First-principles data

DFT-PBEsol gives TiThGeO6 (Cm) a calculated minimum vertical gap between the valence and conduction bands of 3.36 eV.

DFT-r2SCAN gives MoK2O4 (C2/m) a calculated minimum vertical gap between the valence and conduction bands of 4.93 eV.

r2SCANh predicts that HgSO4 (C2) has a calculated minimum vertical gap between the valence and conduction bands of 4.72 eV and a crystal density of 5.29 g/cm³. Experiment gives HgSO4 (Pmn21) a density of 6.47 g/cm³.

DFT-HSE06 predicts that CuLuSrTe3 (Pnma) has a calculated minimum vertical gap between the valence and conduction bands of 1.33 eV, a crystal density of 6.69 g/cm³ and an energy above the convex hull of competing phases of -15 meV per atom.

DFT-HSE06 predicts that Ac2O2Te (I4/mmm) has a calculated minimum vertical gap between the valence and conduction bands of 3.07 eV.

r2SCAN+U predicts that NiKF4 (Cmcm) has a calculated minimum vertical gap between the valence and conduction bands of 1.74 eV.

DFT-HSE06 predicts that Ba(OH)Cl·2H2O (P4/nmm) has a calculated minimum vertical gap between the valence and conduction bands of 6.60 eV.

DFT-HSE06 gives Li2CaSiSe4 (I-4) a calculated minimum vertical gap between the valence and conduction bands of 3.67 eV.

DFT-HSE06 gives PbHfCl6 (Amm2) a calculated minimum vertical gap between the valence and conduction bands of 2.61 eV.

DFT-HSE06 gives ZnPS3 (C2/m) a calculated minimum vertical gap between the valence and conduction bands of 3.58 eV.

DFT-HSE06 gives Au7Cs5As4 (P-3m1) a calculated minimum vertical gap between the valence and conduction bands of 2.04 eV.

r2SCAN+rVV10 predicts that α-Gd2S3 has a calculated minimum vertical gap between the valence and conduction bands of 1.05 eV.

DFT-PBE predicts that Si2O3F2 (Fdd2) has a calculated minimum vertical gap between the valence and conduction bands of 5.80 eV.

DFT-HSE06 gives FeO2H2F (Cc) a calculated minimum vertical gap between the valence and conduction bands of 3.97 eV.

DFT-PBE predicts that CsHgPO4 (I-4) has a calculated minimum vertical gap between the valence and conduction bands of 2.22 eV.

DFT-r2SCAN gives V2YLaO8 (I-4m2) a calculated minimum vertical gap between the valence and conduction bands of 3.39 eV.

DFT-PBE gives LiBH4 (P42/nmc) a calculated minimum vertical gap between the valence and conduction bands of 6.08 eV.

DFT-HSE06 predicts that filled skutterudite Fe4NpP12 has a calculated minimum vertical gap between the valence and conduction bands of 0.78 eV.

DFT-HSE06 predicts that HfPbO3 (R3m) has a calculated minimum vertical gap between the valence and conduction bands of 4.10 eV. Measurements on HfPbO3 (perovskite, Pbam) find a band gap of 3.4 eV (optical measurement).

DFT-HSE06 gives geikielite (TiMgO3) a calculated minimum vertical gap between the valence and conduction bands of 5.33 eV. In the lab, it shows a band gap of 3.7 eV (geikielite).

HSEsol predicts that TaRbSe3 (Cmc21) has a calculated minimum vertical gap between the valence and conduction bands of 0.24 eV and a crystal density of 5.86 g/cm³.

r2SCANh gives NiAgLiF6 (P42nm) a calculated minimum vertical gap between the valence and conduction bands of 1.65 eV and a crystal density of 4.64 g/cm³.

DFT-PBE gives TiCaO3 (R-3) a calculated minimum vertical gap between the valence and conduction bands of 3.69 eV. When TiCaO3 (orthorhombic perovskite, Pnma) is measured, the smallest direct gap is 3.5 eV (Gamma-Gamma, approximate).

DFT-r2SCAN gives Be3BN3 (P63/mmc) a calculated minimum vertical gap between the valence and conduction bands of 4.26 eV.

DFT-HSE06 predicts that Ba4CaS5 (R-3m) has a calculated minimum vertical gap between the valence and conduction bands of 3.32 eV.

DFT-HSE06 predicts that Na11O4N (I4/m) has a calculated minimum vertical gap between the valence and conduction bands of 1.49 eV.

DFT-HSE06 gives CuLuBaS3 (Cmcm) a calculated minimum vertical gap between the valence and conduction bands of 2.32 eV.

DFT-HSE06 predicts that TlKF4 (I41/amd) has a calculated minimum vertical gap between the valence and conduction bands of 3.63 eV.

DFT-PBE gives Y2GeI2 (R-3m) a calculated minimum vertical gap between the valence and conduction bands of 0.56 eV.

DFT-HSE06 gives MgHPO4 (P21) a calculated minimum vertical gap between the valence and conduction bands of 7.63 eV.

r2SCANh gives CdAs2O6 (P-31m) a calculated minimum vertical gap between the valence and conduction bands of 4.54 eV, a crystal density of 6.03 g/cm³ and an energy above the convex hull of competing phases of -64 meV per atom.

r2SCAN+rVV10 gives O3-type CrNaS2 a calculated minimum vertical gap between the valence and conduction bands of 1.88 eV.